DFT results

1. NbTaLiNaS<sub>6</sub> (space group R3): LAK (remark: doubtful: it includes the strain energy of another functional's geometry) formation energy from the elements -1.16 eV per atom
2. WSiO4 (space group I41md), (110) surface, 8.7 Å film: DFT (PBE) E<sub>vac</sub> − E<sub>VBM</sub> 4.72 eV
3. hcp cobalt metal: r2SCAN meta-GGA mean density of states in a window of roughly ±0.4 eV centred on E<sub>F</sub> 0.788 states/eV per atom, near-E<sub>F</sub> spin polarization -68.67 %, maximum local spin moment 1.836 Bohr magnetons [measured: ordered moment 1.71 μB (powder, for Co)]
4. Ga<sub>2</sub>TeSe (space group P-6m2), Se-site As (AsSe), x_As = 25%: PBE+D3(BJ) computed energy gap between occupied and unoccupied states 0.000 eV
5. Sn<sub>2</sub>S<sub>3</sub>Se (space group Cm), neutral S antisite on the Se site (SSe) (site 2 of 2), 24-atom simulation cell, with respect to the elemental phases: MACE-MPA-0+D3(BJ) (machine-learned potential) formation energy -0.24 eV
6. Bi<sub>2</sub>SbAsSe<sub>3</sub>Te<sub>3</sub> (space group Pm): PBE+D3(BJ) ΔH<sub>mix</sub> relative to Bi<sub>2</sub>Sb<sub>2</sub>Se<sub>3</sub>Te<sub>3</sub> (Cm) and Bi<sub>2</sub>As<sub>2</sub>Se<sub>3</sub>Te<sub>3</sub> (Cm) 2.992 meV/atom
7. ZrHfSi<sub>2</sub>O<sub>8</sub> (space group I-4m2), Si-site B (BSi) (site 2 of 2), x_B = 25%: DFT (PBE) lattice parameter a 6.622 Å, unit-cell parameter c 5.920 Å, avg. dopant–NN distance (4 neighbors) 1.494 Å, ΔV/V (per-atom volumes) -2.427 %
8. ZrSi<sub>4</sub>GeN<sub>8</sub> (space group I-4), neutral Ge antisite on the Si site (GeSi), 28-atom simulation cell, with respect to the elemental phases: r²SCAN+rVV10 (remark: doubtful: it includes the strain energy of another functional's geometry) formation energy 2.59 eV
9. In<sub>2</sub>Ga<sub>2</sub>As<sub>2</sub>BiSb (space group Pm): HSEsol (remark: doubtful: it includes the strain energy of another functional's geometry) ΔH<sub>mix</sub> relative to InGaAsBi (R3m) and InGaAsSb (R3m) 3.575 meV/atom
10. WC-type tantalum mononitride: MACE-MPA-0 (machine-learned potential) cell volume per atom 10.9 A^3/atom [measured: volume 10.78 Å³/atom (diffraction)]
11. Al<sub>2</sub>CuRh (110) (space group P4/mmm), 6.3 Å thick film: DFT (PBEsol) surface energy 1.58 J/m2
12. Zn<sub>4</sub>MgS<sub>3</sub>Se<sub>2</sub> (space group R3m): DFT (PBE) elastic tensor component C<sub>13</sub> 36.03 GPa, elastic tensor component C<sub>33</sub> 115.8 GPa, elastic tensor component C<sub>44</sub> 22.36 GPa
13. GaAg<sub>2</sub>Li (space group Fm-3m), Ga-site Si (SiGa), substituted fraction x = 1/8: vdW-DF (remark: doubtful: it includes the strain energy of another functional's geometry) substitutional energy 0.60 eV
14. PtHfS<sub>2</sub>Se<sub>2</sub> (space group Pm), two-dimensional (2D) nanosheet, 2 layers thick: DFT (PBEsol) (remark: doubtful) E<sub>vac</sub> − E<sub>VBM</sub> 5.78 eV
15. NiCoHfSi<sub>2</sub> (100) (space group I-4m2), 7.4 Å thick film: DFT (PBEsol) average nearest-neighbour interatomic distance 2.298 Å, separation of the film's two opposite outermost atomic planes 5.943 Å, min. internuclear distance 2.181 Å
16. ZrHf<sub>2</sub>Y (space group Pmm2), neutral vacancy on the Hf sublattice (VHf) (next to 6 Hf, 2 Y and 4 Zr), 32-atom simulation cell, with respect to the elemental phases: r2SCAN meta-GGA formation energy 2.86 eV
17. alpha-HGaO2 (space group Pnma), (010) surface, 6.0 Å film: DFT-LDA (remark: doubtful: it includes the strain energy of another functional's geometry) surface energy 1.38 J/m2
18. Sn<sub>2</sub>S<sub>2</sub>SeTe (space group P3m1): PBE+D3(BJ) mean density of states in a window of roughly ±0.4 eV centred on E<sub>F</sub> 0.268 states/eV per atom
19. PdPtS<sub>4</sub>, neutral vacancy on the Pt sublattice (VPt) in a sheet, 36-atom simulation cell, with respect to the elemental phases: DFT (PBEsol) formation energy 4.16 eV
20. brookite TiO2 (space group Pbca), (010) surface, 4.6 Å film: DFT-LDA E<sub>vac</sub> − E<sub>VBM</sub> 8.42 eV [measured: TiO2 (anatase, I41/amd): ionisation energy 7.3 eV (valence band maximum relative to vacuum)]
21. bcc wolfram (111), 4.6 Å thick film: DFT (PBE) surface energy 3.50 J/m2 [measured: W (Im-3m): mean surface energy 2.8 J/m² (crystal-vapor)]
22. BaZn2P2 (space group I4/mmm), (100) surface, 5.9 Å film: r2SCAN meta-GGA E<sub>vac</sub> − E<sub>VBM</sub> 3.85 eV [measured: BaZn2P2 (I4/mmm): ionisation energy 4.9 eV (powder, photoelectron yield spectroscopy)]
23. Al<sub>6</sub>PAs<sub>5</sub> (space group Pm), neutral Al interstitial (Al<sub>i</sub>), 24-atom simulation cell: r2SCAN meta-GGA computed maximum bandgap in the neighbourhood of the Fermi energy 0.269 eV, computed energy gap between occupied and unoccupied states 0.000 eV
24. Nb2GeS (space group Imm2): DFT (PBE) (remark: doubtful: it includes the strain energy of another functional's geometry) formation energy from the elements -0.64 eV per atom